Calculated properties

In₂Se₂S (I4₁md, No. 109) by r2SCAN+rVV10 -> energy of formation -0.62 eV per atom
Al₂GeSe (P4̄m2, No. 115) by r2SCAN+rVV10 -> computed band gap 0.88 eV
PbMg₈Hg₃S₁₂ (P1, No. 1) by r2SCANh -> net moment 0.00 μB per atom
Dy₂MnIr₃(101̄3) surface (P6₃/mmc, No. 194) by r²SCAN -> surface energy 1.92 J/m²
TiTaN₂(0 0 1) surface (P4/mmm, No. 123) by r2SCAN+rVV10 -> surface energy 1.81 J/m²
Y2IrGe2 (C2/m) by HSE -> energy of formation -1.05 eV per atom
Mg₂Cd₃Se₅(1 0 1) surface (I4̄m2, No. 119) by r2SCAN+rVV10 -> surface energy 0.61 J/m²
Zr4Co7Ga6 (Im-3m) by r²SCAN -> bulk modulus 138 GPa
PbAl₂O₄ (Ama2, No. 40) by an optimally tuned hybrid (PBE-based, with a spin-orbit correction) -> computed excess of the least direct gap over the band gap, by the optimally tuned hybrid 0.00 eV
ZnSnAsP (I212121), (110) surface by r²SCAN -> surface energy 0.74 J/m²
Ni4B3 (Pnma), (101) surface by r²SCAN (remark: on the second side of (101), next to Ni) -> barrier to splitting adsorbed NH3 in r2SCAN 1.20 eV, transition-state energy for splitting NH3 in r2SCAN -0.069 eV
ZrSnO₄ (P2/c, No. 13) by r2SCAN+rVV10, averaged at 300 K -> mean hole mass 2.82 mₑ
Fe2Zn (Fmmm) by r²SCAN -> net moment 1.80 μB per atom
Y₅Se₂ (C2/c, No. 15) by LDA -> volume 25.6 Å³ per atom
Na₂Ag₄In₃ (P3̄m1, No. 164) by r²SCAN -> bulk modulus 50 GPa
MgP2 (P21/c) by r²SCAN -> density 2.07 g/cm³, energy above competing phases 64 meV/atom, cohesive energy 3.31 eV/atom
Sc4TaN5 (Immm) by r²SCAN -> volume 11.1 Å³ per atom
BaIn₂O₄ (P2₁/c, No. 14) by r²SCAN -> bulk modulus 125 GPa
μ-Nb₇Fe₆(0001) surface by r²SCAN -> adsorption energy of COOH by r2SCAN -2.83 eV, adsorption energy of HCOO by r2SCAN -3.95 eV, adsorption energy of COOH less that of HCOO by r2SCAN 1.119 eV
MgHfB₄ (P6/mmm, No. 191) by r²SCAN -> density 6.93 g/cm³, energy above competing phases 29 meV/atom, cohesive energy 6.07 eV/atom, states at Fermi level 0.11 per eV per atom
SrSiN₂ (P2₁/c, No. 14) by HSE -> computed band gap 4.19 eV [measured: optical gap = 4.2 eV (roughly, at an unstated temperature)]
Zr15ReO32 (P1), (012) surface by r²SCAN -> surface energy 1.23 J/m²
CaGeO₃(1 0 0) surface (P2₁/c, No. 14) by r²SCAN -> semilocal electron affinity 2.88 eV, semilocal ionisation energy 6.95 eV
fluorite-type NiSi₂ by r²SCAN -> spin polarisation of the current, negative for the minority spin 0.00 %, lowest plasma frequency of any direction 5.46 eV, highest plasma frequency of any direction 5.46 eV, resistivity times mean free path 13.6 10⁻¹⁶ Ω m², resistivity times mean free path, along the best axis 13.6 10⁻¹⁶ Ω m², resistivity times mean free path, along the worst axis 13.6 10⁻¹⁶ Ω m²
Sc₈Ti₉SnB₃₆ (R3̄m, No. 166) by r²SCAN -> bulk modulus 218 GPa
Cu₂TcI₆ (R3̄, No. 148) by r2SCAN+rVV10 -> density 5.74 g/cm³, energy above competing phases 27 meV/atom, cohesive energy 2.81 eV/atom
Zr2Se (Pnnm), (010) surface by r²SCAN -> work function 3.55 eV
Ag₃SbS₄ (Pmn2₁, No. 31) by r2SCANh -> net moment 0.00 μB per atom
Sb8Se3 (R-3m) by r2SCAN+D4 -> elongation of the equilibrium shape 1, flatness of the equilibrium shape 2.27, share of the equilibrium shape on its main form of face 52 %, mean surface energy of the equilibrium shape 0.30 J/m², formation energy of a 5 nm particle -0.023 eV per atom, sphericity of the equilibrium shape 0.78
orthorhombic BiNbO₄, Pb-on-Bi substitution (Pb_{Bi}) by the study of a defect (r2SCAN, against HSE06's band edges) -> defect's formation energy in mid-gap, under the growth that favours it 0.25 eV
tetragonal WSi₂ (I4/mmm, No. 139) by GGA-PBEsol -> energy of formation -0.45 eV per atom [measured: formation enthalpy = -92 kJ/mol, or -0.318 eV/atom (MoSi2-type, C11b, 298 K)]
Sc2Ge2O7 (Fd-3m) by HSE -> computed least direct gap 5.74 eV, computed band gap with spin-orbit coupling 5.63 eV, density 5.23 g/cm³, energy above competing phases 20 meV/atom